Simulation summary

compound, symmetry, system, measured, method, remark, result
WP, Fm-3m, -, -, LDA, doubtful: it includes the strain energy of another functional's geometry, ΔE (vs. Pnma phase) 800.9 meV atom⁻¹
C1 Te2, Pnma, -, -, BEEF-vdW, -, formation energy per atom 1.0 eV per atom
Ca1 Ga1 Zn2, R-3m, lattice fixed to that of CaCu2Ga, -, r2SCAN, -, stiffness matrix element C13 43.68 GPa; stiffness matrix element C33 76.30 GPa; stiffness matrix element C44 27.72 GPa; ν_VRH 0.309; polycrystalline longitudinal sound velocity 4.581 km s⁻¹; polycrystalline transverse sound velocity 2.408 km s⁻¹
Hf1 Ir6 Ti1, Fm-3m, -, -, SevenNet-0 (machine-learned potential), -, Voigt–Reuss–Hill shear modulus 61.55 GPa; polycrystalline Young's modulus (Hill) 172.1 GPa; stiffness matrix element C11 350.5 GPa; stiffness matrix element C12 245.3 GPa; stiffness matrix element C44 68.33 GPa; ν_VRH 0.398
Ba2 Mg1 O6 S1, Fm-3m, -, -, PBEsol, -, mean atomic volume 12 Å³ per atom
C1 Ge3 Si2, P3m1, -, -, r2SCAN, -, mass per unit volume 4.381 g/cc; ⟨d_NN⟩ 2.196 Å; length of lattice vector a 3.694 Å; unit-cell parameter c 9.174 Å; average distance from the Si site to its first coordination shell 2.268 Å
CdHg2ZnTe4, I-4, +1.6% biaxial strain in the (001) plane, -, HSE06, -, theoretical E_g^dir 0.702 eV; strain-induced change in total energy 2.345 meV atom⁻¹; ⟨σ_∥⟩ (tension positive) 0.727 GPa
D8m Mo5Si3, -, under uniaxial strain of -0.75% in the [110] direction, unstrained Mo5Si3 (I4/mcm): volume = 14.17 Å³/atom (diffraction), PET-OMat-S (machine-learned potential), -, mean atomic volume 14 Å³ per atom
ThSi2-type YSi2, I41/amd, "ε_biax = +1% in the (110) plane, all other strains zero", -, r2SCAN, -, N(E) within ~0.2 eV of E_F 0.404 states/eV per atom; strain-induced change in total energy 2.459 meV atom⁻¹; ⟨σ_∥⟩ (tension positive) 2.020 GPa
IrTeBr, P3m1, -, -, vdW-DF2, -, stiffness matrix element C13 14.88 GPa; stiffness matrix element C33 24.78 GPa; stiffness matrix element C44 7.35 GPa; ν_VRH 0.281
Al3 Ru4 W1, I4/mmm, -, -, PET-OMat-S (machine-learned potential), -, mean atomic volume 14 Å³ per atom
Pb1 S5 Sn4, R-3m, -, -, r2SCAN, -, formation energy per atom -0.5 eV per atom
S1 Se7 Sn3 Ta1, P3m1, -, -, HSE06+D3(BJ), -, theoretical band gap 0.0 eV
Ag2 Ge2 U1, I4/mmm, -, -, SevenNet-0 (machine-learned potential), -, stiffness matrix element C44 23.83 GPa; ν_VRH 0.364; polycrystalline longitudinal sound velocity 3.406 km s⁻¹; polycrystalline transverse sound velocity 1.573 km s⁻¹; θ_D^el 193.8 K
Ag2ZnGeSe2Te2, C2, -, -, BEEF-vdW, -, mean atomic volume 29 Å³ per atom
Mo4 S1 Te9 V1, Cm, -, -, r2SCAN+rVV10, -, N(E) within ~0.4 eV of E_F 0.370 states/eV per atom